At the r2SCAN+rVV10 level, AuAs₃ (I-42d) shows a formation enthalpy of 0.15 eV atom⁻¹.
At the r²SCAN level, NaFeO₂ (R3) shows a cell volume per atom of 15.8 Å^3/atom. Measurements on NaFeO2 (Pna21) find a volume of 13.60 Å³/atom (diffraction).
At the r²SCAN level, MnAl₃Ge (Cmcm) shows a formation enthalpy of -0.06 eV atom⁻¹.
According to r²SCAN, YW4B (Pmmn) has a computed band gap of 0.00 eV.
According to r2SCAN+rVV10, NiSe (R3m) (remark: the magnetic order is undecided) has a net magnetization of 0.00 μB/atom.
At the r²SCAN level, CoNiSi₄ (R-3m) shows a bulk modulus of 188 GPa.
At the diffusion Monte Carlo on cohesion (with LDA's fixed nodes, against r2SCAN) level, Li4TeO5 (I4/m) shows a diffusion Monte Carlo correction to the cohesive energy of -0.09 eV atom⁻¹.
At the r²SCAN level, BaInAlSi (P-1) shows a cell volume per atom of 27.3 Å^3/atom.